[optB86b-vdW] orthorhombic CrCo2 intermetallic in Cmcm, +2% biaxial strain in the (001) plane, other dimensions held: electronic DOS in a window of about ±0.2 eV centered on the Fermi energy = 1.203 states/eV per atom
[HSE06 hybrid DFT] hexagonal rubidium yttrium thallium selenide (RbY2TlSe4) in P-6m2: CBM effective mass = 0.68 m₀
[PET-OMat-S (machine-learned potential)] monoclinic NaTlIn2ICl3 in Pm: cell volume per atom = 33.3 Å^3/atom
[HSEsol] V2PdAu in P4/mmm, on the lattice of V2PdCu: incompressibility = 356 GPa
[HSE06 hybrid DFT] hexagonal zinc aluminum boride (ZnAl2B6) in P6/mmm, P6/mmm order with 42% unlike pairs (remark: doubtful: it includes the strain energy of another functional's geometry): formation enthalpy = 0.03 eV atom⁻¹
[GW (G0W0@r2SCAN)] orthorhombic ordered Cd0.6Hg0.4Te in Imm2: theoretical direct gap Eg,dir = 0.794 eV
[PET-OMat-S (machine-learned potential)] tetragonal Zr4CrFe3 intermetallic in P4/mmm: cell volume per atom = 16.3 Å^3/atom
[r2SCAN meta-GGA] cubic manganese nickel sulfide (MnNi3S4) in P-43m: cell volume per atom = 16.6 Å^3/atom
[HSE06 hybrid DFT] monoclinic Cu2CdGeSeS3 in Cm, Cm order with 67% unlike pairs: unit-cell edge length a = 7.921 Å, b lattice parameter = 7.880 Å, unit cell dimension c = 6.626 Å, theoretical density = 4.846 g/cm³, average nearest-neighbor distance ⟨dNN⟩ = 2.315 Å
[r2SCAN meta-GGA] monoclinic barium hafnium selenide (Ba2HfSe4) in P2_1/m, +2.25% shear strain between [100] and [010]: CBM effective mass = 0.66 m₀
[HSE06+D3(BJ)] InSnSe in R-3m: theoretical band gap = 0.00 eV
[r2SCAN meta-GGA] Cs3SbO4 in Imm2: CBM effective mass = 0.44 m₀
[HSE06 hybrid DFT] orthorhombic MnZn3Te2Se2 in Cmm2 (remark: not the ground state): reciprocal of the direction-averaged inverse hole effective mass = 0.316 m₀, maximum site-projected spin moment = 4.423 μ_B
[PET-OMAD-S (machine-learned potential)] ZrTi2Pd5 in P4/mmm: cell volume per atom = 15.7 Å^3/atom
[DFT (PBEsol)] tetragonal Ir3PdCu2 intermetallic in P4mm: cell volume per atom = 13.3 Å^3/atom
[DFT (PBEsol)] Cs3TcO4 in I-42m: CBM effective mass = 1.05 m₀
[PET-OMat-S (machine-learned potential)] rhombohedral Sc4CoCu2Ga intermetallic in R-3m: lowest Γ-point phonon frequency excluding acoustic modes (imaginary reported as negative) = 84.94 cm⁻¹
[r2SCAN meta-GGA] rhombohedral hafnium tantalum carbide (HfTaC2) in R-3m, -2% biaxial strain in the (10-10) plane: electronic DOS in a window of about ±0.2 eV centered on the Fermi energy = 0.255 states/eV per atom, mean carrier speed at the Fermi energy = 7.920 10⁵ m/s, mean biaxial stress (tension positive) = -14.08 GPa
[r2SCAN meta-GGA] monoclinic cesium yttrium sulfide (CsY5S8) in C2/m: cell volume per atom = 27.5 Å^3/atom
[r2SCAN meta-GGA] Mg3AsCl3 in Pm: theoretical density = 2.114 g/cm³, average nearest-neighbor distance ⟨dNN⟩ = 2.446 Å, unit-cell edge length a = 6.706 Å, b lattice parameter = 4.261 Å, unit cell dimension c = 6.990 Å, β angle of the conventional unit cell = 91.45 degrees
[vdW-DF3-opt1] rock salt YS: cell volume per atom = 20.6 Å^3/atom [measured: volume 20.65 Å³/atom (diffraction)]
[DFT (PBEsol)] cubic HfPd4Zn intermetallic in F-43m: VRH Poisson's ratio = 0.347, polycrystalline longitudinal sound velocity = 4.717 km/s, S-wave velocity of the polycrystalline material = 2.282 km/s, θD from elastic constants = 303.4 K
[r2SCAN meta-GGA] rhombohedral niobium vanadium ruthenium silicide (NbVRu3Si2) in R3m, +3% biaxial strain in the (0001) plane: mean biaxial stress (tension positive) = 11.82 GPa, electronic DOS in a window of about ±0.2 eV centered on the Fermi energy = 0.040 states/eV per atom
[r2SCAN meta-GGA] NaCrHfTe4 in Cm, spins ferromagnetic: maximum site-projected spin moment = 3.294 μ_B